| Formula | Symmetry | System | Functional | V/N [Å^3/atom] | lab value |
|---|---|---|---|---|---|
| Ba2AlTaO6 | Fm-3m | - | MACE-MPA-0 (machine-learned potential) | 13 | - |
| GaBNP | P3m1 | under an applied pressure of 10 GPa | PBE | 11 | - |
| CdZn2O3 | Imm2 | biaxially strained by -0.75% in the (001) plane | PET-MAD-S 1.6 (machine-learned potential) | 13 | - |
| ZrTiSn2Te8 | P2/m | - | LDA | 29 | - |
| SnAsF | F-43m | under an applied pressure of 3 GPa | PBE | 19 | - |
| Hf2S3Se | P3m1 | under an applied pressure of 4 GPa | PET-OMAD-S+D3(BJ) (machine-learned potential) | 19 | - |
| MnFeAl2 | P4/mmm | uniaxial strain ε = -1% along [100] | PET-OMat-S (machine-learned potential) | 12 | - |
| PbHgSe2 | R-3m | - | PBEsol | 25 | - |
| CaMn4O8 | R-3m | - | PET-OMat-S (machine-learned potential) | 13 | - |
| DyLaRu6C4 | P6/mmm | biaxially strained by +2.4% in the (11-20) plane | PBE | 13 | - |
| InBPSb | R3m | - | r2SCAN | 22 | - |
| WS2 | P63/mmc | - | PET-OMat-S+D3(BJ) (machine-learned potential) | 18 | volume 17.68 Å³/atom (diffraction) |